Simulation summary

[r²SCAN] hexagonal Be1 Ge1 Zr1 (#194): mass per unit volume = 6.33 g/cc, energy above the lowest-energy combination of other phases = -98 meV atom⁻¹, cohesive energy Ec = 5.17 eV atom⁻¹, density of states at the Fermi level = 0.11 per eV per atom
[HSEsol] tetragonal Al1 In2 Sb3 (#119): theoretical Eg = 1.0 eV
[PBEsol, at 300 K with vibrations] CoO2 (Pnnm): PBEsol volume at 300 K including vibrational effects = 8.47 Å^3/atom; vs measured: CoO2 (Cm): volume = 10.12 Å³/atom (diffraction)
[r2SCAN+rVV10] CsRbCd2Br6 (R32), (10-11) surface: surface formation energy = 0.3 J/m^2
[r²SCAN] orthorhombic Ca1 Pb5 (#65), (111)-oriented surface: surface formation energy = 0.4 J/m^2
[r2SCAN, at 0 K, by one route] orthorhombic Bi2 F12 Rb3 Sb1 (#33): spontaneous polarization = 41.1 μC cm⁻²
[HSE06] orthorhombic silver orthoarsenate (#31): average volume per atom = 16 Å^3/atom; vs measured: Ag3AsO4 (P-43n): volume = 14.31 Å³/atom (diffraction)
[r2SCAN+rVV10] rhombohedral nitrogen(III) fluoride (#160): mass per unit volume = 2.18 g/cc, energy above the lowest-energy combination of other phases = 7 meV atom⁻¹, cohesive energy Ec = 2.43 eV atom⁻¹
[HSE06] monoclinic Ge1 K6 Na1 O8 V1 (#4): average volume per atom = 19 Å^3/atom
[HSE06] NaMg2BiSe (P21/c): theoretical Eg = 1.7 eV
[the Boltzmann equation for a metal (on r2SCAN's electron-phonon coupling, with PBEsol's spin-orbit correction)] orthorhombic Ag3 Au4 Pd5 (#25): electronic mean free path ℓ at T = 300 K from r²SCAN, with any spin–orbit coupling correction included = 55.2 nm, intrinsic (phonon-limited) resistivity ρe-ph at T = 300 K (r²SCAN plus SOC correction, if any) = 3.92 μΩ·cm, ρ(300 K) for 8 nm × 8 nm wire (r2SCAN, SOC-corrected where applicable) = 28.3 μΩ·cm, Drude scattering time τ at 300 K = 68.0 fs, ρ_max/ρ_min over directions (r2SCAN, SOC-corrected where applicable) = 1.63, minimum over directions of the phonon-limited resistivity ρ at 300 K (r2SCAN, with SOC correction if any) = 3.06 μΩ·cm
[r²SCAN] monoclinic Ge1 Ru1 S4 Sn2 (#9): theoretical Eg = 0.8 eV
[r²SCAN] orthorhombic Co2 In1 P1 (#59): average volume per atom = 14 Å^3/atom
[r2SCAN+rVV10] triclinic Ba1 Ca1 S4 Se1 Sn1 Sr2 (#1): compression modulus = 47 GPa
[r2SCAN+rVV10] orthorhombic Cd1 Sb2 (#33): average volume per atom = 35 Å^3/atom
[r²SCAN] 27R-carborundum (#160): rigidity modulus = 202 GPa, Young's modulus = 468 GPa; vs measured: SiC (hexagonal (α), P63mc): shear modulus = 168.3 GPa (293 K); SiC (α, P63mc): Young's modulus = 490 GPa (single crystal, whisker, tensile modulus along whisker axis)